DFT results

Within PBEsol, fcc Cu is found to have a compression modulus of 165 GPa. Measurements on it find a bulk modulus of 140 GPa (fcc).
Li2CuAs (P63/mmc) was studied in PBEsol, where its compression modulus equals 58 GPa.
fcc Ca was studied in PET-MAD-S 1.6 (machine-learned potential), where its compression modulus equals 18 GPa. In the lab, Ca (Fm-3m) shows a bulk modulus of 17.2 GPa.
Within PBEsol, cubic Mg2Sn (remark: doubtful: differences from other cells or methods may come from unequal k-meshes, smearings or other settings) is found to have a compression modulus of 44 GPa. Measurements on Mg2Sn (Fm-3m) find a bulk modulus of 41.3 GPa (single crystal, from measured single-crystal elastic constants).
Within PET-OMAD-S (machine-learned potential), AlB2-type LuB2 is found to have a compression modulus of 178 GPa.
Within PET-OMAD-S (machine-learned potential), L21 NbRu2Al is found to have a compression modulus of 230 GPa.
Sc2NiPd (Fm-3m) was studied in PET-OMAD-S (machine-learned potential), where its compression modulus equals 112 GPa.
Within PET-OMAD-S (machine-learned potential), bcc Nb is found to have a compression modulus of 147 GPa. In the lab, it shows a bulk modulus of 170 GPa.
coloradoite (HgTe) was studied in PET-OMAD-S (machine-learned potential), where its compression modulus equals 37 GPa. When HgTe (F-43m) is measured, the bulk modulus is 42.3 GPa (zincblende).
RuCoSi2 (P4/mmm) was studied in PBEsol, where its compression modulus equals 256 GPa.
AlB2-type HfB2 (P6/mmm) was studied in PBEsol, where its compression modulus equals 264 GPa. In experiments on it, the bulk modulus is 210 GPa (298 K, derived from measured Young's and shear moduli; common value for TiB2, ZrB2 and HfB2).
NbWSi4 (P4/mmm) was studied in r²SCAN, where its compression modulus equals 206 GPa.
W4Nb (R-3m) was studied in PBEsol, where its compression modulus equals 294 GPa.
Within PET-OMat-S (machine-learned potential), B2NP (P3m1) is found to have a compression modulus of 209 GPa.
Within PET-OMat-S (machine-learned potential), LuNi2Ga2 (I4/mmm) is found to have a compression modulus of 111 GPa.
Within PBE, NaZnF3 (Pm-3m) is found to have a compression modulus of 74 GPa. As measured, NaZnF3 (Pnma) has a bulk modulus of 64.98 GPa (powder, synchrotron X-ray diffraction in a diamond anvil cell).
Within EAM (force field), face-centered cubic Pt is found to have a compression modulus of 237 GPa. As measured, Pt (Fm-3m) has a bulk modulus of 280 GPa (isothermal).
YIn2Cu3O6 (C2/m) was studied in PET-OMAD-S (machine-learned potential), where its compression modulus equals 128 GPa.
SrCa3O4 (Pm-3m) was studied in PET-OMAD-S (machine-learned potential), where its compression modulus equals 105 GPa.
B3AlP4 (P3m1) was studied in PBEsol, where its compression modulus equals 127 GPa.
ScInAl2N4 (R3m) was studied in PET-MAD-S 1.6 (machine-learned potential), where its compression modulus equals 229 GPa.
Within PBEsol, chalcopyrite-type LiPN2 (+1% axial strain in the [100] direction) is found to have a compression modulus of 135 GPa.
Within MACE-MPA-0 (machine-learned potential), ZrTi2NbN4 (P4mm) is found to have a compression modulus of 262 GPa.
AlB2-type TiB2 (P6/mmm) was studied in PBE, where its compression modulus equals 255 GPa. In the lab, TiB2 (P6/mmm) shows a bulk modulus of 237 GPa.